Simulation summary

hexagonal diamond Si (P63/mmc), +0.5% biaxial strain in the (10-10) plane / DFT-PBE / directionally averaged hole effective mass (harmonic mean): 0.259 m0 / energy relative to the unstrained structure: 0.652 meV/atom / direction-averaged in-plane stress σ$_{ip}$ (positive for tension): 1.023 GPa [expt.: unstrained Si (Fd-3m): hole mass 0.537 m_e]
MgLa2TiO6 (P21/c), +1.6% uniaxial strain along [100] / DFT-PBEsol / a: 5.612 Å / cell length b: 5.543 Å / cell parameter along the c axis: 9.585 Å / crystal density: 6.117 g/cm³ / average distance from each atom to its closest neighbor: 2.056 Å / minimum distance from La to its nearest neighbors: 2.392 Å [expt.: MgLa2TiO6 (P21/c): a = 5.564 Å (powder XRD, on the paper's own axes)]